monoclinic Cu2(AsO4)F in C2/c, No. 15 by r2SCAN → calculated direct band gap 1.12 eV
tetragonal CaIr4Zn2As2 in I4/mmm, No. 139 by r2SCAN → formation enthalpy -0.48 eV atom⁻¹
monoclinic Ag3Ni2F7 in Cm, No. 8, start: HSE06 by G0W0@HSE06 → HSE06+G0W0 band gap 4.64 eV, minimum direct quasiparticle gap within a single spin channel (G_0W_0, HSE06 starting point) 4.99 eV, spin splitting of the conduction band edge (HSE06+G0W0) 0.00 eV, energy separation between spin-up and spin-down valence band maxima from one-shot GW on HSE06 0.04 eV
tetragonal TlAgSnTe4 in I-4, No. 82 by r2SCAN+rVV10 → crystallographic density D_x 6.50 g/cc, energy relative to competing phases 53 meV/atom, E_coh per atom 2.87 eV atom⁻¹
BaGa2GeS6 in P1 by r2SCANh → volume 23.6 Å³/atom
rhombohedral KMnBr2Cl2 in R-3, No. 148 by PBE → volume 33.2 Å³/atom
cubic K3ScF6 by HSE06 → calculated direct band gap 8.49 eV
hexagonal Cr2VO7 in P6_3, No. 173 by r2SCAN+U → volume expansion upon Li insertion -9.4 %, average lithium insertion voltage 3.40 V, average binding energy E_b of Li in the voids of the host lattice 3.40 eV atom⁻¹, inserted Li per f.u. 1, ΔE vs. competing phases (Li-filled host) 66 meV/atom
tetragonal Nd2BeSb4 in P-4m2, No. 115 by r2SCAN+rVV10 (remark: 4f moments left out) → net magnetization 0.00 μB per atom
orthorhombic ThNiSi2 in Cmcm, No. 63 by r2SCAN → crystallographic density D_x 8.32 g/cc, energy relative to competing phases -46 meV/atom, E_coh per atom 5.85 eV atom⁻¹, total DOS at the Fermi energy 0.38 per eV per atom
monoclinic CrTiO(PO4) in C2/c, No. 15 by r2SCAN → formation enthalpy -2.54 eV atom⁻¹
monoclinic MnCr4VS8 in P2/m, No. 10 by r2SCAN → volume 17.2 Å³/atom
trigonal RbAl(SeO4)2 in P-3m1, No. 164 by HSE06 → calculated E_g 5.23 eV
Sr2FeTaO6 in P4/mbm by r2SCAN+U → largest atomic magnetic moment 3.90 Bohr magnetons, J_s 0.00 T, FM stabilisation energy against the most favourable competing order -228 meV per magnetic atom
orthorhombic Cr2TiNbO8 in Imm2, No. 44 by r2SCAN+U → formation enthalpy -2.69 eV atom⁻¹
Lu2CdS4 in Fd-3m by r2SCAN → compression modulus 72 GPa
FeTa2O6 in P42/mnm by PBE → formation enthalpy -2.42 eV atom⁻¹
rhombohedral LaY3O6 in R3, No. 146 by r2SCAN → crystallographic density D_x 5.48 g/cc, energy relative to competing phases 50 meV/atom, E_coh per atom 7.11 eV atom⁻¹
monoclinic Rb2LiLaCl6 in P2_1/c, No. 14 by r2SCAN+rVV10 → crystallographic density D_x 3.06 g/cc, energy relative to competing phases 50 meV/atom, E_coh per atom 4.02 eV atom⁻¹
tetragonal BaZnBi2 in I4/mmm, No. 139 by r2SCAN+rVV10 → compression modulus 39 GPa
rhombohedral TlBa2TeO6 in R-3, No. 148 by r2SCAN → formation enthalpy -1.98 eV atom⁻¹
SrBiO2Cl in Cmmm by r2SCAN+rVV10 → calculated E_g 3.26 eV [measured: SrBiO2Cl (Cmcm): band gap = 3.5 eV (powder)]
cubic KTaI6 in F-43m, No. 216 by r2SCAN → crystallographic density D_x 4.31 g/cc, energy relative to competing phases 38 meV/atom, E_coh per atom 2.85 eV atom⁻¹
hexagonal NaLiBa2H6 in P-6m2, No. 187 by r2SCAN → net magnetization 0.00 μB per atom